{"formula": "Pt2HfS6", "sg": "C2/m", "xc": "vdW-DF-C09", "remark": "doubtful: it includes the strain energy of another functional's geometry", "heat of formation [eV atom⁻¹]": -0.96}
{"formula": "Pd5Ti3", "sg": "P4/mmm", "case": "under uniaxial strain of +1.2% in the [100] direction", "xc": "HSE03", "density of states N(E) averaged over approximately EF ± 0.2 eV [states/eV per atom]": 0.521, "ΔE vs. the undeformed cell [meV atom⁻¹]": 0.320, "σ_uniaxial (tensile > 0) [GPa]": 0.611}
{"formula": "AlCuCo", "sg": "Imma", "xc": "MACE-MPA-0 (machine-learned potential)", "frequency of the lowest Γ-point optical mode (negative values denote imaginary frequencies) [cm^-1]": -111.1}
{"formula": "α-CF4", "sg": "C2/c", "case": "at 3 gigapascals", "xc": "HSE06+D3", "unit cell dimension a [angstrom]": 8.027, "b-axis length [angstrom]": 3.983, "lattice constant c [angstrom]": 7.745, "mass density [g/cm^3]": 2.691, "mean distance to the closest neighbouring atom [angstrom]": 1.323, "shortest F–X distance (X in the first shell) [angstrom]": 1.322, "measured": "CF4 (C2/c): a = 8.435, b = 4.32, c = 8.48 Å (diffraction, on the paper's own axes)"}
{"formula": "Fe3Ta2Zr", "sg": "P4/mmm", "case": "+1.2% (001) biaxial strain", "xc": "GGA-PBEsol", "magnetic moment per atom [Bohr magnetons per atom]": 0.33}
{"formula": "Ir3NbV2", "sg": "P4/mmm", "xc": "HSE", "frequency of the lowest Γ-point optical mode (negative values denote imaginary frequencies) [cm^-1]": 69.92}
{"formula": "RhAuGeS4", "sg": "Imma", "case": "-1.5% (100) biaxial strain", "xc": "GGA-PBEsol", "volume [Å³ per atom]": 18.0}
{"formula": "SnAlCa6O2", "sg": "Fm-3m", "case": "-1.5% (001) biaxial strain", "xc": "r²SCAN", "density of states N(E) averaged over approximately EF ± 0.2 eV [states/eV per atom]": 0.512, "ΔE vs. the undeformed cell [meV atom⁻¹]": 3.256, "half-trace of the in-plane stress tensor (compression negative) [GPa]": -1.514}
{"formula": "Sn2MgAs2", "sg": "R-3m", "xc": "AM05", "remark": "without LO-TO splitting", "highest Γ-point phonon frequency [cm^-1]": 208}
{"formula": "WNb2MoSe8", "sg": "Pmm2", "xc": "HSE06+D3(BJ)", "heat of formation [eV atom⁻¹]": -0.82}
{"formula": "AlB4P4Sb", "sg": "Imm2", "xc": "mBEEF", "remark": "doubtful: the gap is so narrow that the bands may be crossed or inverted", "calculated E_gap [eV]": 0.13}
{"formula": "LiSc2Mg2", "sg": "I4/mmm", "case": "+1% (100) biaxial strain", "xc": "SevenNet-0 (machine-learned potential)", "volume [Å³ per atom]": 22.3}